Computed values

| crystal | symmetry | system | theory | remark | result | measured |
|---|---|---|---|---|---|---|
| BiAlSe | #62 | on the lattice of AlBiTe | GW (G₀W₀@HSE06) | - | onset of the high-absorption region (α ≥ 10/μm) 2.371 eV; R at 589 nm 30.24 %; refractive index at 589 nm 3.442; refractive index at 193 nm 1.494; imaginary part of the refractive index at 193 nm 2.062 | - |
| PbAl₅Ni₆ | #65 | - | MACE-MPA-0 (machine-learned potential) | without LO-TO splitting | ω_max(Γ) 335 1/cm | - |
| La2NiO4 | I4/mmm | +1.5% uniaxial strain along [001] | DFT-r2SCAN | not the ground state | volume per atom 14 A^3/atom | unstrained La2NiO4 (I4/mmm): volume 13.52 Å³/atom (diffraction) |
| RuIrNi4Al2C | P4/mmm | +2.4% uniaxial strain along [110] | DFT (LDA) | - | calculated energy gap 0.0 eV | - |
| GaIn₃AsSb₃ | #160 | - | PET-OMat-S (machine-learned potential) | without LO-TO splitting | ω_max(Γ) 196 1/cm | - |
| ZrSr₂O₂S₂ | #139 | - | mBJ | - | calculated energy gap 3.2 eV | - |
| Re₃Ir | #221 | - | DFT-PBEsol | - | formation energy -0.1 eV per atom | - |
| Zr₂La₂O₇ pyrochlore | - | - | DFT-HSE06 | - | calculated energy gap 5.7 eV | - |